Computed values

yttrium scandium aluminum nitride YScAlN₃ (Imm2) by vdW-DF-C09 => calculated VBM–CBM gap 0.46 eV
Sr₂PbMgNb₂O₉ (P3̄m1) by HSEsol => calculated VBM–CBM gap 4.26 eV
SrAlGeH (P3m1) by DFT (PBE) => calculated VBM–CBM gap 0.58 eV
In₃PAs₂(112̄0) surface (P3m1), 6.5 Å film by DFT (LDA) => calculated VBM–CBM gap 0.57 eV; vs measured: bulk In3PAs2 (alloy, F-43m): band gap 0.7 eV (0 K, transmission edge and photoluminescence)
Hf₂P₃I₃ (Pm) by DFT (r2SCAN) => calculated VBM–CBM gap 0.00 eV
hcp Al (P63/mmc) by DFT (PBE) => calculated VBM–CBM gap 0.00 eV; vs measured: Al (phase not stated): band gap 0 eV (a metal, no gap)
yttrium tantalum niobium oxide Y₂TaNbO₈ (P2) by hybrid DFT (HSE06) => calculated VBM–CBM gap 5.06 eV
Ba2H3NO6 (P-62m) by DFT (PBEsol) => calculated VBM–CBM gap 2.56 eV
Zr₂Ga intermetallic (I4/mcm), (100) face, 6.6 Å film by optB88-vdW => calculated VBM–CBM gap 0.00 eV; vs measured: bulk Zr2Ga (C16, I4/mcm): band gap 0 eV (a metal, no gap)
YScInN3 (I4mm), (110) surface, 7.0 Å film by r2SCAN+rVV10 => calculated VBM–CBM gap 1.20 eV
ordered Hf₀.₅Zr₀.₅, thin (112̄0)-oriented layer, about 8 Å thick, with Mg for the outermost Hf by DFT (LDA) => calculated VBM–CBM gap 0.00 eV
Li2TiF6 (P42/mnm) by DFT (PBE) => calculated VBM–CBM gap 4.52 eV